- Tl₃AsSe₃(112̄0) surface (R3m), 14.6 Å thick: HSE06@PBE calculated min. direct gap 1.342 eV [measured: bulk Tl3AsSe3 (R3m): band gap = 1.3 eV]
- SnGeO₄(001) surface (P2₁/c), 4.9 Å thick: HSE06@PBE calculated min. direct gap 2.608 eV
- YAl₃N₄(010) surface (Cm), 4.9 Å thick: HSE06@PBE calculated min. direct gap 2.645 eV
- CdO, (110)-oriented slab, film thickness ~14 Å: HSE06@PBE calculated min. direct gap 1.018 eV
- wurtzite GaN: WC calculated min. direct gap 1.725 eV [measured: band gap = 3.44 eV (direct)]
- AuTeI (P2₁/c): HSE06@PBE calculated min. direct gap 1.618 eV [measured: optical gap = 0.9 eV (approximate value, spectral reflectance)]
- orthorhombic GeSe, 2D slab, 1 monolayer: HSE03 calculated min. direct gap 1.442 eV [measured: GeSe (Pnma): smallest direct gap = 1.52 eV (nanostructure, 4 layers, diffuse reflectance)]
- GaS (P6₃mc), 2D slab, number of layers: 2: HSE06@PBE calculated min. direct gap 3.075 eV [measured: bulk GaS (P63/mmc): smallest direct gap = 2.8 eV (298 K, approximate one-photon absorption edge)]
- HfZrSn₂S₈ (Pm): LDA calculated min. direct gap 1.136 eV
- GeSi₅ (P3m1): WC calculated min. direct gap 1.326 eV
- CsSbO₂ (C2/c): GGA-PBEsol calculated min. direct gap 2.375 eV
- Si₂GeN₄ (P2₁/m): GGA-PBE calculated min. direct gap 3.860 eV